Simulation summary

With PBE, we obtain for Ca incorporated on the Na sublattice (Ca_Na) in NaLiTaNbO6 (R3, no. 146) (substitution level 1/4) a lattice constant a of 5.423 Å, a lattice constant c of 13.86 Å, a mean distance from the doped site to its 6 nearest neighbours of 2.444 Å and a change in volume per atom of 0.729 %.
Calculations on LiAuSn2 (P-3m1) with LDA yield a lattice constant a of 4.300 Å, a lattice constant c of 5.265 Å, a density of 8.692 g/cm³, a mean distance to the nearest neighbour of 2.697 Å and a shortest distance between two atoms of 2.632 Å.
Calculations on P incorporated on the C sublattice (P_C) (site 1 of 2) in Si4C3Ge (I-42m, no. 121) (substitution level 1/12) with PBE yield a lattice constant a of 4.781 Å, a lattice constant c of 9.271 Å, a mean distance from the doped site to its 4 nearest neighbours of 2.260 Å and a change in volume per atom of 3.087 %.
With PBEsol, we obtain for Al incorporated on the Si sublattice (Al_Si) (site 5 of 7) in ordered Si0.5Sn0.5 (R3m, no. 160) (Al doping level: 4.76%) a lattice constant a of 4.236 Å, a lattice constant c of 73.00 Å, a mean distance from the doped site to its 4 nearest neighbours of 2.634 Å and a change in volume per atom of 0.313 %.
When CuSe (klockmannite, P63/mmc) is measured, the density is 5.99 g/cm³ (natural mineral). With PBE+D3(BJ), we obtain for copper selenide (CuSe) (Pmmn, no. 59) a lattice constant a of 2.825 Å, a lattice constant b of 3.924 Å, a lattice constant c of 6.303 Å, a density of 6.775 g/cm³, a mean distance to the nearest neighbour of 2.408 Å and a mean spacing of the layers of 6.303 Å.
When MnCo2Si (Fm-3m) is measured, a = 5.66 Å (polycrystal, 295 K, X-ray diffraction). With LDA, we obtain for Heusler MnCo2Si a lattice constant a of 5.505 Å, a density of 7.996 g/cm³, a mean distance to the nearest neighbour of 2.384 Å and a shortest distance between two atoms of 2.384 Å.
With PBEsol, we obtain for Nb3CN2 (P-6m2) a lattice constant a of 2.964 Å and a lattice constant c of 8.538 Å.
With PBEsol, we obtain for intermetallic TiNbAl6 (C2/m, no. 12) a lattice constant a of 9.391 Å, a lattice constant b of 3.815 Å and a lattice constant c of 7.637 Å.
Calculations on Pb4C3Ge (P-4m2, no. 115) with r²SCAN yield a lattice constant a of 3.877 Å and a lattice constant c of 11.61 Å.
Experiment gives PdSb (P63/mmc) a = 4.077, c = 5.593 Å (powder XRD). With LDA, we obtain for sudburyite (PdSb) a lattice constant a of 4.064 Å and a lattice constant c of 5.533 Å.
As measured, CaSb2 (P21/m) has a = 4.74, b = 4.18, c = 9.071 Å (monoclinic, 300 K, powder XRD, on the paper's own axes). Calculations on calcium antimonide (CaSb2) (P21/m, no. 11) with PBEsol yield a lattice constant a of 4.594 Å, a lattice constant b of 4.237 Å and a lattice constant c of 8.665 Å.
Calculations on P incorporated on the Si sublattice (P_Si) (site 8 of 8) in Si8C7Ge (Pm, no. 6) (P doping level: 6.25%) with PBE yield a lattice constant a of 7.636 Å, a lattice constant b of 3.153 Å, a lattice constant c of 7.656 Å, a mean distance from the doped site to its 3 nearest neighbours of 1.895 Å and a change in volume per atom of -0.282 %.
Experimentally, MoS2 (P63/mmc) has a = 3.16 Å (2H). Calculations on 2H-MoS2 (P63/mmc, no. 194) with rev-vdW-DF2 yield a lattice constant a of 3.168 Å and a lattice constant c of 12.34 Å.
Calculations on Co incorporated on the Fe sublattice (Co_Fe) in intermetallic FePtNi (P3m1, no. 156) (doped with 11.1% cobalt and biaxially strained by -1% in the (0001) plane) with PBE yield a lattice constant a of 2.647 Å, a lattice constant c of 6.400 Å, a mean distance from the doped site to its 12 nearest neighbours of 2.607 Å and a change in volume per atom of -0.120 %.
In the lab, LiHg (Pm-3m) shows a = 3.294 Å (CsCl type (B2), at 50.9 at.% Li). Calculations on CsCl-type LiHg with r²SCAN yield a lattice constant a of 3.285 Å.
Calculations on Ga incorporated on the As sublattice (Ga_As) in ThCr2Si2-type BaRu2As2 (I4/mmm, no. 139) (substitution level 1/10) with r²SCAN yield a lattice constant a of 4.203 Å, a lattice constant c of 12.13 Å, a mean distance from the doped site to its 4 nearest neighbours of 2.450 Å and a change in volume per atom of -0.279 %.
With PBEsol, we obtain for InBiC3N6 (R3c, no. 161) a lattice constant a of 6.410 Å and a lattice constant c of 29.24 Å.
Experimentally, HfFe2 (Fd-3m) has a = 7.028 Å (C15, 298 K). Calculations on C15 HfFe2 (Fd-3m, no. 227) with PBE yield a lattice constant a of 6.981 Å.
Calculations on Se incorporated on the Br sublattice (Se_Br) in rubidium bromide (RbBr) (P4/mmm, no. 123) (doped with 25% selenium and biaxially strained by +1% in the (001) plane) with LDA yield a lattice constant a of 4.007 Å, a lattice constant c of 3.930 Å, a mean distance from the doped site to its 8 nearest neighbours of 3.448 Å and a change in volume per atom of -0.616 %.
Calculations on Al incorporated on the B sublattice (Al_B) in w-BN (P63mc, no. 186) (substitution level 1/24) with PBEsol yield a lattice constant a of 2.569 Å, a lattice constant c of 4.240 Å, a mean distance from the doped site to its 4 nearest neighbours of 1.771 Å and a change in volume per atom of 2.912 %.
With PBEsol, we obtain for Ni6Ge2P (P-62m) a lattice constant a of 6.113 Å, a lattice constant c of 3.153 Å, a density of 8.599 g/cm³, a mean distance to the nearest neighbour of 2.280 Å and a shortest distance between two atoms of 2.208 Å.
Calculations on hafnium tantalum oxide (HfTa2O6) (I4/mmm, no. 139) with PBEsol yield a lattice constant a of 3.537 Å, a lattice constant c of 14.79 Å, a density of 11.42 g/cm³, a mean distance to the nearest neighbour of 2.148 Å and a shortest distance between two atoms of 2.142 Å.
With PBE+D3(BJ), we obtain for I substituting for Te in WSeTe (P63mc) (1 in 8) a lattice constant a of 3.381 Å, a lattice constant c of 13.24 Å and a change in volume per atom of -0.405 %.
Measurements on CoFe (phase not stated) find a density of 8.3 g/cm³ (Permendur, nominal 50% Co). With PBEsol, we obtain for intermetallic CoFe (R-3m, no. 166) a lattice constant a of 2.497 Å, a lattice constant c of 12.09 Å, a density of 8.761 g/cm³, a mean distance to the nearest neighbour of 2.477 Å and a shortest distance between two atoms of 2.477 Å.
With r²SCAN, we obtain for tantalum niobium arsenide (TaNb5As6) (P-6m2, no. 187) a lattice constant a of 3.423 Å and a lattice constant c of 20.75 Å.
With PBE, we obtain for titanium indium aluminum nitride (Ti4InAlN2) (P-6m2, no. 187) a lattice constant a of 3.043 Å and a lattice constant c of 13.86 Å.
With PBE, we obtain for a sheet of Bi3SbTe6 a lattice constant a of 4.396 Å, a lattice constant b of 7.626 Å, a mean distance to the nearest neighbour of 3.083 Å, a height between the outermost atoms of 7.555 Å and a mean distance from Bi to its 6 nearest neighbours of 3.179 Å.
As measured, LaRh2B2C (I4/mmm) has a = 3.896, c = 10.247 Å (polycrystal, powder X-ray diffraction). Calculations on LaRh2B2C (I4/mmm, no. 139) with PBEsol yield a lattice constant a of 3.852 Å, a lattice constant c of 10.27 Å, a density of 8.245 g/cm³, a mean distance to the nearest neighbour of 1.939 Å and a shortest distance between two atoms of 1.503 Å.
Experiment gives TiN (Fm-3m) a = 4.242 Å (fcc rocksalt, ceramic, X-ray diffraction). Calculations on rock-salt TiN (Fm-3m) with LDA yield a lattice constant a of 4.174 Å.
With PBEsol, we obtain for Pb incorporated on the Al sublattice (Pb_Al) in indium gallium aluminum phosphide (InGa3Al2P6) (Pmm2, no. 25) (substitution level 1/4) a lattice constant a of 3.960 Å, a lattice constant b of 11.79 Å, a lattice constant c of 5.583 Å, a mean distance from the doped site to its 4 nearest neighbours of 2.653 Å and a change in volume per atom of 3.296 %.
Calculations on Ge incorporated on the Al sublattice (Ge_Al) in wurtzite AlAs (substitution level 1/18) with r²SCAN yield a lattice constant a of 4.016 Å, a lattice constant c of 6.585 Å, a mean distance from the doped site to its 4 nearest neighbours of 2.529 Å and a change in volume per atom of 0.534 %.
Calculations on cobalt palladium silicide (CoPdSi2) (P21, no. 4) with PBEsol yield a lattice constant a of 4.591 Å, a lattice constant b of 4.612 Å, a lattice constant c of 4.604 Å, a density of 7.551 g/cm³, a mean distance to the nearest neighbour of 2.379 Å and a β of the conventional cell of 91.81 °.